Simulation summary

We ran SCAN on AuTlSeTe (space group P3m1) (at 2 gigapascals) (remark: doubtful) and found that its density of states within about 0.2 eV of the Fermi energy is 0.301 states/eV per atom. When WMoTiSi3 (space group Amm2) is calculated with TPSS, the density of states within about 0.2 eV of the Fermi energy is 0.158 states/eV per atom. When In2AuSn (space group P-3m1) is calculated with GGA-PBE, the density of states within about 0.2 eV of the Fermi energy is 0.456 states/eV per atom and the mean Fermi speed is 9.194 10⁵ m/s. When AlB2-type vanadium diboride (space group P6/mmm) is calculated with LDA, the density of states within about 0.2 eV of the Fermi energy is 0.382 states/eV per atom and the mean Fermi speed is 5.135 10⁵ m/s. We ran GGA-PBEsol on MnFePdNi5 (space group P4/mmm) (-1.5% (001) biaxial strain) and found that its density of states within about 0.2 eV of the Fermi energy is 0.777 states/eV per atom, its spin polarisation near the Fermi level is -34.31 %, its maximum site-projected spin moment is 3.201 Bohr magnetons, its E(ε) − E(0) is 4.352 meV/atom and its average of the two in-plane principal stresses (tension taken as positive) is -4.165 GPa. When anatase iridium oxide (space group I41/amd) is calculated with LDA, the density of states within about 0.2 eV of the Fermi energy is 0.590 states/eV per atom. When MoReS4 (space group P-6m2) (at 1 gigapascals) is calculated with LDA, the density of states within about 0.2 eV of the Fermi energy is 0.524 states/eV per atom. Experiment gives unstrained Mn3Ga (I4/mmm) an ordered moment of 2 μB (powder, for Mn, neutron diffraction). We ran GGA-PBEsol on Mn3Ga (space group Pm-3n) (+1% uniaxial deformation along [111], cell otherwise fixed) and found that its density of states within about 0.2 eV of the Fermi energy is 1.440 states/eV per atom, its spin polarisation near the Fermi level is 33.84 %, its maximum site-projected spin moment is 0.328 Bohr magnetons, its E(ε) − E(0) is 1.063 meV/atom and its axial stress under uniaxial loading (tensile positive) is 3.295 GPa. When PbSiCSn (space group P3m1) is calculated with GGA-PBE, the density of states within about 0.2 eV of the Fermi energy is 0.327 states/eV per atom. When LiTi3O4 (space group Cmmm) (at 20 GPa) is calculated with LDA, the density of states within about 0.2 eV of the Fermi energy is 0.385 states/eV per atom. When TaWSe2Te2 (space group P-6m2) (at 6 gigapascals) is calculated with rev-vdW-DF2, the density of states within about 0.2 eV of the Fermi energy is 0.505 states/eV per atom. When ordered Si0.5Sn0.5 (space group Pmma) (+0.75% (001) biaxial strain) is calculated with RPBE (remark: doubtful), the density of states within about 0.2 eV of the Fermi energy is 0.056 states/eV per atom. When Ce2RuAlO6 (space group P4/mmm) (at 5 GPa) is calculated with GGA-PBEsol, the density of states within about 0.2 eV of the Fermi energy is 1.300 states/eV per atom, the spin polarisation near the Fermi level is 81.77 % and the maximum site-projected spin moment is 0.787 Bohr magnetons. When Zn3As2 (zinc arsenide) (space group Pn-3m) is calculated with GGA-PBEsol, the density of states within about 0.2 eV of the Fermi energy is 0.196 states/eV per atom. We ran GGA-PBEsol on ZrTaCSi (space group R3m) (at 6 gigapascals) and found that its density of states within about 0.2 eV of the Fermi energy is 0.611 states/eV per atom and its mean Fermi speed is 4.243 10⁵ m/s. When Fe2CoGa (space group Fm-3m) is calculated with GGA-PBEsol, the density of states within about 0.2 eV of the Fermi energy is 1.158 states/eV per atom, the mean Fermi speed is 2.516 10⁵ m/s, the spin polarisation near the Fermi level is -56.70 % and the maximum site-projected spin moment is 1.985 Bohr magnetons. We ran r²SCAN on Ta2Cl (space group C2/m) and found that its density of states within about 0.2 eV of the Fermi energy is 0.648 states/eV per atom and its mean Fermi speed is 4.169 10⁵ m/s. Measurements on CsCuCl3 (hexagonal, P6122) find an ordered moment of 0.58 μB (for Cu, 4.2 K). We ran r²SCAN on CsCuCl3 (cesium copper trichloride) (space group P63/mmc) and found that its density of states within about 0.2 eV of the Fermi energy is 0.639 states/eV per atom, its spin polarisation near the Fermi level is -100 % and its maximum site-projected spin moment is 0.562 Bohr magnetons. We ran LDA (VWN) on VNbO4 (space group Cmmm) and found that its density of states within about 0.2 eV of the Fermi energy is 0.599 states/eV per atom, its spin polarisation near the Fermi level is 79.08 % and its maximum site-projected spin moment is 1.302 Bohr magnetons. When HfZr3Si4 (space group Pm) (on the lattice of HfTi3Si4) is calculated with r²SCAN, the density of states within about 0.2 eV of the Fermi energy is 0.197 states/eV per atom. When TiWN2 (space group P-6m2) (at 4 gigapascals) is calculated with GGA-PBEsol (remark: doubtful: the average over energy may be far from the value at the Fermi level itself, and can even change the other way), the density of states within about 0.2 eV of the Fermi energy is 0.469 states/eV per atom. When V3Pt (space group Pm-3n) is calculated with GGA-PBE, the density of states within about 0.2 eV of the Fermi energy is 1.407 states/eV per atom. When WO2 (tungsten dioxide) (space group P42/mnm) (using the GeO2 cell parameters) is calculated with GGA-PBE, the density of states within about 0.2 eV of the Fermi energy is 0.537 states/eV per atom. Experiment gives CrB2 (P6/mmm) an ordered moment of 0.5 μB (for Cr, in a cycloidal order, by neutron scattering, on a very thin sample). When AlB2-type chromium diboride is calculated with GGA-PBE, the density of states within about 0.2 eV of the Fermi energy is 0.730 states/eV per atom, the mean Fermi speed is 2.993 10⁵ m/s, the spin polarisation near the Fermi level is 42.58 %, the maximum site-projected spin moment is 1.133 Bohr magnetons, the orientationally averaged unscreened plasma frequency is 5.631 eV and the Drude plasma frequency for light polarized in the basal plane is 5.254 eV. When LiYAgP2 (space group Pmmm) (+2% uniaxial strain along [010], other dimensions held) is calculated with optB88-vdW, the density of states within about 0.2 eV of the Fermi energy is 0.362 states/eV per atom. When 1T-platinum ditelluride (using the VTe2 cell parameters) is calculated with LDA, the density of states within about 0.2 eV of the Fermi energy is 0.675 states/eV per atom. When Ta2NbN3 (space group P-6) (biaxially strained by +2% in the (10-10) plane, cell otherwise fixed) is calculated with GGA-PBE (remark: doubtful: the average over energy may be far from the value at the Fermi level itself, and can even change the other way), the density of states within about 0.2 eV of the Fermi energy is 0.118 states/eV per atom. When HfTaSi4 (space group F222) is calculated with GGA-PBEsol, the density of states within about 0.2 eV of the Fermi energy is 0.231 states/eV per atom. We ran GGA-PBE on Sr2TiCrO6 (space group P4/mmm) (-1.5% biaxial strain in the (001) plane) and found that its density of states within about 0.2 eV of the Fermi energy is 0.292 states/eV per atom, its spin polarisation near the Fermi level is 98.83 %, its maximum site-projected spin moment is 1.844 Bohr magnetons, its E(ε) − E(0) is 5.901 meV/atom and its average of the two in-plane principal stresses (tension taken as positive) is -5.436 GPa. When Ti3Mo2Cu5 (space group P3m1) (at 15 gigapascals) is calculated with r²SCAN, the density of states within about 0.2 eV of the Fermi energy is 0.841 states/eV per atom. When ordered Ga0.5Al0.5Bi (space group P3m1) is calculated with LDA, the density of states within about 0.2 eV of the Fermi energy is 0.031 states/eV per atom. We ran GGA-PBEsol on A15 Ta3Sn and found that its density of states within about 0.2 eV of the Fermi energy is 1.129 states/eV per atom.